DFT results

According to HSE06, Ag2CdSnSe3S [#8] has a calculated band gap Eg of 0.8 eV.

At the r²SCAN level, Mg3Ag6Zn [P21/m] shows a calculated band gap Eg of 0.0 eV.

In experiments on ZnGa2Te4 (I-4), the band gap is 1.35 eV (defect chalcopyrite, 298 K, structure uncertain). According to TASK, defect chalcopyrite ZnGa2Te4 [#82] has a calculated band gap Eg of 2.0 eV.

Experimentally, CdIn2Te4 (I-4) has a band gap of 1.27 eV (optical absorption). According to HSE06, defect chalcopyrite CdIn2Te4 has a calculated band gap Eg of 1.7 eV.

According to HSE06, CaTi5O11 [#62] has a calculated band gap Eg of 4.2 eV.

According to HSE06, Li2ZnSiSe4 [#82] has a calculated band gap Eg of 3.8 eV.

At the r²SCAN level, Pd12Cu6Te [R-3] shows a calculated band gap Eg of 0.0 eV.

According to r²SCAN, Mn6Co5Ge [#47] has a calculated band gap Eg of 0.0 eV.

As measured, ThRhSi3 (I4mm) has a band gap of 0 eV (tI10, a metal, no gap). According to r²SCAN, ThRhSi3 [#107] has a calculated band gap Eg of 0.0 eV.

According to HSE06, CuCd2GaTe4 [#121] has a calculated band gap Eg of 1.3 eV.

According to r²SCAN, Sc4S3 [Pm-3m] has a calculated band gap Eg of 0.0 eV.

According to TASK, KLi3Te2 [C2/m] has a calculated band gap Eg of 4.0 eV.

At the HSE06 level, SrZr(BO3)2 [#148] shows a calculated band gap Eg of 6.5 eV.

According to HSE06, ZrNbO4F [#9] has a calculated band gap Eg of 4.8 eV.

Experiment gives LiNiO2 (R-3m) a band gap of 0.4 eV (powder). According to r2SCAN+U, LiNiO2 [#12] has a calculated band gap Eg of 0.0 eV.

At the r2SCANh level, Rb2Ti6O13 [#12] shows a calculated band gap Eg of 4.1 eV.